NaLiAl2S4 (C2221); PBEsol (remark: without LO-TO splitting); top optical phonon 498 cm-1
TaNbAsSb (Pc); PET-OMat-S (machine-learned potential) (remark: without LO-TO splitting); top optical phonon 283 cm-1
GaIn3N4 (P-43m); PBEsol (remark: without LO-TO splitting); top optical phonon 596 cm-1
Cs2AuInBr6 (Fm-3m); PBE+D3 (remark: without LO-TO splitting); top optical phonon 150 cm-1
L12 scandium trialuminide; SevenNet-l3i5 (machine-learned potential) (remark: without LO-TO splitting); top optical phonon 269 cm-1
GeSi2 (P-3m1), +3.6% equibiaxial strain in (0001), other strain components zero; MACE-MPA-0 (machine-learned potential) (remark: without LO-TO splitting); top optical phonon 399 cm-1
Si4SSe7 (C2); SevenNet-l3i5 (machine-learned potential) (remark: without LO-TO splitting); top optical phonon 462 cm-1
Sr2HfNbO6 (P4/mmm); PBEsol (remark: without LO-TO splitting); top optical phonon 793 cm-1
wurtzite aluminium arsenide; PET-OMAD-S+D3(BJ) (machine-learned potential) (remark: without LO-TO splitting); top optical phonon 365 cm-1; vs measured: AlAs (zinc blende, F-43m): highest zone-centre phonon 363 cm⁻¹ (Raman)
Ga3AsSb2 (Imm2), uniaxial strain ε = -2.4% along [100]; PBE+D3 (remark: doubtful: the pseudopotential, basis or grid may have caused an error; without LO-TO splitting); top optical phonon 251 cm-1
titanium orthosilicate (TiSiO4) (Cmmm), under biaxial strain of -1% in the (001) plane; rigid-ion Morse (force field) (remark: without LO-TO splitting); top optical phonon 972 cm-1
Y3ScAu4 (Im-3m); PBE (remark: without LO-TO splitting); top optical phonon 161 cm-1
CsCdN3O6 (R3); PBEsol (remark: without LO-TO splitting); top optical phonon 1384 cm-1
MgPbCSe (R3m); LDA (remark: without LO-TO splitting); top optical phonon 512 cm-1
La2GeSiO7 (Cm); PBEsol (remark: without LO-TO splitting); top optical phonon 952 cm-1
2H-gallium(III) antimonide, under biaxial strain of -1% in the (10-10) plane; PET-OMAD-S (machine-learned potential) (remark: without LO-TO splitting); top optical phonon 218 cm-1; vs measured: GaSb (F-43m): highest zone-centre phonon 226 cm⁻¹ (by Raman scattering, on a bulk sample)